DFT results

With r2SCAN, we obtain for Sr2CaF6 in P-3m1 a calculated min. direct gap of 7.62 eV.
Calculations on SrCaSi in Pnma with r2SCAN+rVV10 yield a density ρ of 2.88 g/cm^3 and a cohesive energy (E_coh) of 3.55 eV per atom.
With HSEsol, we obtain for K2Se3 in Cmc21 a total magnetic moment per atom of 0.00 μB/atom.
With r2SCAN, we obtain for Ba2CoMoO6 in I4/mmm a total magnetic moment per atom of 0.00 μB/atom.
Calculations on BeClF in P2_12_12_1 (shells: Cl 3p) with PBE-1/2 on Cl 3p yield a band gap in PBE-1/2 on Cl 3p of 8.88 eV.
Calculations on Mn2VCl6 in P-31m with r2SCAN+U yield a density ρ of 3.16 g/cm^3.
Calculations on V6PtAu in Pm-3 (no spin) with r2SCAN yield a bulk modulus B0 of 221 GPa.
Calculations on LaMgZn2 in Cmcm with r2SCAN yield a total magnetic moment per atom of 0.12 μB/atom.
Calculations on GdAgIn6 in Fm-3m with r2SCAN yield a density ρ of 8.13 g/cm^3, a decomposition energy ΔEd (compound minus competing phases) of 87 meV per atom, a cohesive energy (E_coh) of 2.86 eV per atom and a N(EF) of 0.43 per eV per atom.
With r2SCAN, we obtain for PbS (lead(II) sulfide) in P2_1/m a density ρ of 3.45 g/cm^3, a decomposition energy ΔEd (compound minus competing phases) of 130 meV per atom and a cohesive energy (E_coh) of 3.42 eV per atom. When PbS (NaCl type, Fm-3m) is measured, the cohesive energy is 135.9 kcal/mol. When PbS (phase not stated) is measured, the density is 7500 kg/m³ (cubic).
With HSE06, we obtain for alpha-alane (AlH3) a calculated min. direct gap of 3.64 eV, a density ρ of 1.50 g/cm^3 and a decomposition energy ΔEd (compound minus competing phases) of 6 meV per atom. Experimentally, it has an optical gap of 3.72 eV (powder, UV-vis diffuse reflectance absorption edge) and a density of 1.42 g/cm³.
Calculations on HgSO4 (mercuric sulfate) in Cmcm with r2SCANh yield a calculated band gap of 2.78 eV. Experimentally, HgSO4 (Pmn21) has a band gap of 4.13 eV (298 K, UV-Vis-NIR transmittance).